Simulation summary

[HSEsol] In2CuMnS4 [Amm2]: theoretical band gap = 0.00 eV
[DFT-PBEsol] Ag-In compound AgIn3 [Pmmn, No. 59]: theoretical band gap = 0.00 eV
[LAK] Pb3CdSe4 (lead cadmium selenide) [I4/mmm, No. 139]: theoretical band gap = 0.66 eV
[DFT (LDA)] Nb-W-Cr compound NbWCr2 [Fm-3m, No. 225]: theoretical band gap = 0.00 eV
[HSEsol] NaCuIn2Se4 (sodium copper indium selenide) [I-42m, No. 121], constrained to the AgCuIn2Se4 lattice: theoretical band gap = 1.05 eV
[TM] MgCd2SSe2 [Cmc21, No. 36]: theoretical band gap = 1.69 eV
[MS0] Pb2ZnS2Se [Cmc21, No. 36], constrained to the Cd2ZnS2Se lattice: theoretical band gap = 1.03 eV
[DFT-HSE06] ordered Cd0.25Hg0.25Zn0.5Se0.125S0.875 [Pm, No. 6], sheared by +1.5% between the [010] and [001] axes: theoretical band gap = 1.73 eV
[HISS] NaCaTlSi [F-43m]: theoretical band gap = 0.35 eV
[SCAN+rVV10] IrTl2PO8 [Cmmm, No. 65]: theoretical band gap = 0.00 eV
[DFT-HSE06] Mg2Sn3ZnO6 (magnesium tin zinc oxide) [Pm, No. 6]: theoretical band gap = 1.85 eV
[vdW-DF2] CdGaPSe [R3m, No. 160]: theoretical band gap = 0.00 eV
[DFT-HSE06] GeTiS2Te2 [P-3m1]: theoretical band gap = 0.00 eV
[DFT-r2SCAN] InCuO [Cmme]: theoretical band gap = 0.00 eV
[DFT-HSE06] Föppl-structure LiO, P63/mmc before relaxation: theoretical band gap = 4.37 eV; vs experimental value: optical gap 3.0 eV (powder, 295 K, UV/Vis diffuse reflectance)
[DFT-HSE06] Sc2CoVO6 (scandium cobalt vanadium oxide) [R3, No. 146] (remark: doubtful): theoretical band gap = 0.00 eV
[GAM] Cu-Sn compound Cu5Sn [Cmmm, No. 65], at 16 gigapascals: theoretical band gap = 0.00 eV; vs experimental value: Cu5Sn (phase not stated) at ambient pressure: band gap 0 eV (metallic, no gap)
[DFT (LDA)] Hg2PoTe [P4/mmm, No. 123], +3% axial strain along [110] at fixed cross-section: theoretical band gap = 0.00 eV
[DFT (LDA)] Ba2BiPbS6 [P4/mmm]: theoretical band gap = 0.00 eV
[rSCAN] Ti6Ga2C (titanium gallium carbide) [P4/mmm, No. 123]: theoretical band gap = 0.00 eV
[DFT-HSE06] Zr-Fe-Co-Ga compound ZrFeCoGa [F-43m, No. 216]: theoretical band gap = 1.08 eV
[PBEsol+DMFT] L12 TiCo3 [Pm-3m], -1.5% uniaxial strain along [111]: theoretical band gap = 0.00 eV
[HISS+SOC] AgGaS2 (silver gallium sulfide) [R-3m, No. 166]: theoretical band gap = 1.15 eV; vs experimental value: AgGaS2 (chalcopyrite, I-42d): band gap 2.6 eV (direct, approximate)
[DFT-HSE06] LiAlS2 (lithium aluminum sulfide) [R3m, No. 160]: theoretical band gap = 3.30 eV